Calculated properties

crystal; space group; method; remark; ΔEf [eV/atom]; experiment
In2Al2BP5; Cm; PBEsol; -; -0.25; -
PdAu6In; I4/mmm; PET-OMat-S (machine-learned potential); -; -0.15; -
Cr2NiB2; Immm; PBEsol; -; -0.44; -
Pt5Zn3; Pbam; PBEsol; -; -0.43; -
CsAgCdS2; I-4m2; HSE06; -; -0.76; -
Zn2CuGaSe4; Amm2; MACE-MPA-0 (machine-learned potential); -; -0.57; -
CaAg2; P6/mmm; HSE06; -; -0.23; CaAg2 (KHg2 type, Imma): formation enthalpy -0.2498 eV/atom (solution calorimetry)
Ba4GeBr10; I4/m; PBEsol; -; -2.00; -
InAl3P4; P-4m2; PBEsol; -; -0.47; -
Sc4InC2Pb; P-6m2; LAK; doubtful: it includes the strain energy of another functional's geometry; -0.63; -
Sr2VInAl2S8; P-42m; LDA; doubtful: it includes the strain energy of another functional's geometry; -1.32; -
CdSn4Se5; I4/mmm; LDA; -; -0.48; -
Cr4Zn2CS; P-3m1; BLYP; "not the ground state; doubtful: it includes the strain energy of another functional's geometry"; 0.13; -
W2CoPd2Si4; P3m1; LDA; -; 0.04; -
Sn3CoNi12; P4/mmm; SevenNet-0 (machine-learned potential); -; -0.12; -
Pd2NiGa; P4/mmm; WC; -; -0.37; -